Hf4S [P2/c] by PET-OMat-S (machine-learned potential) -> ΔH_f -0.54 eV atom⁻¹
CdSnSeTe [No. 160], freestanding sheet, layer count 4 by r2SCAN+D3(BJ) -> density of states N(E) averaged over approximately E_F ± 0.2 eV 0.112 states/eV per atom
UO2Cl, freestanding sheet by PBEsol+U+D4 -> maximum local spin moment 0.842 Bohr magnetons
LiNi2IO6 [No. 146] by PBEsol+DMFT -> largest long-lived d-shell local moment in the paramagnetic state 1.839 Bohr magnetons, max. instantaneous d moment 1.894 Bohr magnetons
Zr4SiC2 [P21/m], neutral Si vacancy, 28-atom cell, from the pure elements by r2SCAN+SOC (remark: doubtful: it includes the strain energy of another functional's geometry) -> defect formation enthalpy ΔH_f 2.89 eV
Hf5Ga2N3 [No. 166], neutral hafnium interstitial, 40 atoms per supercell, pure elements as reference by MACE-MPA-0 (machine-learned potential) -> defect formation enthalpy ΔH_f 1.27 eV
vanadium(III) oxyfluoride(001) surface [No. 92], film thickness 12.1 Å by HISS -> E_vac − E_CBM 2.59 eV
Zr2VCN2 [No. 156], neutral carbon-site vacancy, 24-atom host supercell by PBEsol+SOC -> density of states N(E) averaged over approximately E_F ± 0.4 eV 0.406 states/eV per atom, net spin magnetization integrated over the cell 0.315 Bohr magnetons, maximum local spin moment 0.608 Bohr magnetons, maximum absolute m_orb over all atomic sites 0.012 Bohr magnetons
SrLaCuTe3 [Cmcm], Zn substituting for Cu, 1 in 6 by WC (remark: doubtful: it includes the strain energy of another functional's geometry) -> substitution energy 0.17 eV
Pb4SnSe4Te [Cm], (010) surface, 4.3 Å film by PBEsol -> surface energy σ 0.27 J/m²
tetragonal tin monoxide, thallium incorporated on the tin sublattice, 1 out of 16 by rVV10 -> substitution energy 0.87 eV
LaVO4 [P21/c], Sn substituting for V, 1 in 4 by DD-r2SCANH -> theoretical widest DOS gap near the Fermi level E_F 3.811 eV, theoretical electronic gap between occupied and empty levels 3.811 eV, net spin magnetization integrated over the cell 1 Bohr magnetons, maximum local spin moment 0.834 Bohr magnetons [expt.: undoped LaVO4 (monoclinic monazite, P21/c): band gap 3.5 eV (powder)]